crystal, symmetry, case, experimental value, theory, result
uranium diantimonide (USb₂), P4/nmm, -, volume 26.59 Å³/atom (diffraction), MACE-MPA-0 (machine-learned potential), cell volume per atom 27 Å^3/atom
bismuth antimonate (BiSbO₄), Cmc2₁, -, "BiSbO4 (C2/c): volume 12.86 Å³/atom (293 K, diffraction)", GGA-PBEsol, cell volume per atom 13 Å^3/atom
Sc₅Rh₄Cu, P4/mmm, -, -, HSE, electronic density of states near the Fermi level (within about 0.2 eV) 0.215 states/eV per atom
Lu₃ScGe₄, Cm, (010) plane strained biaxially by +2%, -, MACE-MPA-0 (machine-learned potential), cell volume per atom 22 Å^3/atom
cupric fluoride (CuF₂), Pa-3, -, CuF2 (P21/c): density 4.85 g/cm³, r²SCAN, ρ 5.503 g/cm^3; mean nearest-neighbour distance 2.029 Å; a 4.967 Å; average nearest-neighbor distance at the 6-coordinate Cu site 2.029 Å
Ti₃MoCN, Amm2, -, -, MACE-MPA-0 (machine-learned potential), bulk modulus B_0 224 GPa
Al2ZrO5, Cmcm, -, -, MACE-MPA-0 (machine-learned potential), bulk modulus B_0 153 GPa
Mo₄CoRh, F-43m, -, -, HSE, "second-order elastic constant C44 87.29 GPa; highest spin moment of any atom 2.401 Bohr magnetons; isotropic Poisson ratio (VRH) 0.328; speed of sound (longitudinal, polycrystalline) 5.724 km s⁻¹; transverse wave speed c_T in a polycrystalline solid 2.894 km s⁻¹; Debye temperature from elastic wave velocities 387.5 K"